DFT results

PET-OMat-S (machine-learned potential) gives SrCa (Pmma) a G$_H$ of 5.72 GPa, a VRH Young's modulus of 15.07 GPa, a Hill-averaged Poisson ratio of 0.317, a polycrystalline longitudinal elastic wave velocity v$_l$ of 3.119 km s⁻¹, a transverse wave speed c$_T$ in a polycrystalline solid of 1.614 km s⁻¹ and a θ$_D$^el of 147.7 K.

PW91 gives Hf$_3$Zr$_2$C$_2$N$_3$ (R3m) an average DOS within approximately ±0.2 eV of the Fermi level of 0.238 states/eV per atom.

GW (G0W0@PBEsol) gives SnSiO$_4$ (Cmmm) ((001)-plane biaxial strain: -2%) a computed band gap of 4.57 eV.

GGA-PBE predicts that ScLuO$_3$ (P3m1) ((0001)-plane biaxial strain: +1.6%) has an average volume per atom of 12.4 Å³/atom.

DFT-LDA predicts that AuBiH$_4$ (Cmmm) (under 4.5 GPa) has an average DOS within approximately ±0.2 eV of the Fermi level of 0.222 states/eV per atom.

GGA-PBE gives Pt$_2$GeSi (Pmn2$_1$) ((010)-plane biaxial strain: -1%) (remark: doubtful: it includes the strain energy of another functional's geometry) a strain energy per atom of 6.792 meV per atom.

GGA-PBEsol gives VMoN2 (P-3m1) (+1.5% biaxial strain in the (0001) plane) (remark: without LO-TO splitting) a top zone-centre optical mode of 626 cm⁻¹.

GGA-PBEsol gives SiGe (P3m1) ([11$\bar{2}$0] axis strained uniaxially by +1.2%) an average strain perpendicular to the loading direction of -0.243 %.

EAM (force field) predicts that Ti$_2$AgCu$_3$ (P3m1) has a K$_0$ of 106 GPa.

GGA-PBEsol gives Pb$_3$ZrNb$_2$O$_9$ (P4mm) a lattice constant a of 4.079 Å, a unit cell dimension c of 12.29 Å, a crystallographic density D$_x$ of 8.464 g/cm³, a mean nearest-neighbour (NN) spacing of 2.144 Å, a minimum first-shell distance around O of 1.961 Å and a longest O bond length in the first coordination shell of 2.187 Å.

PET-OMat-S (machine-learned potential) predicts that PbSi3C2Ge2 (Amm2) has an E$_{form}$ of 0.50 eV atom⁻¹.

SevenNet-0 (machine-learned potential) gives RuCoNi2Al5 (Pmm2) an average volume per atom of 14.8 Å³/atom.

GGA-PBE gives Cd2In3GaO8 (R-3m) (+1.6% biaxial strain in the (0001) plane) an average volume per atom of 14.0 Å³/atom.

When unstrained WMoSe4 (alloy, P63/mmc) is measured, the smallest direct gap is 1.6 eV (80 K, reflectance). HSE predicts that WMoSe$_4$ (P$\bar{6}$m2) ((0001)-plane biaxial strain: +1.2%) has a computed minimum direct band gap of 1.742 eV.

Measurements on Al0.5Ga0.5N (alloy, P63mc) find an electronic permittivity of 4.4 (film, in the basal plane, infrared ellipsometry). GGA-PBEsol predicts that GaAlN$_2$ (R3m) ([11$\bar{2}$0] axis strained uniaxially by -1.5%) has a wavenumber of the lowest-lying optical phonon at the Brillouin zone centre (negative if imaginary) of 172.3 cm⁻¹ and an average high-frequency dielectric constant of 5.160.

GGA-PBEsol gives PbSnSe2 (R-3m) an average volume per atom of 27.4 Å³/atom.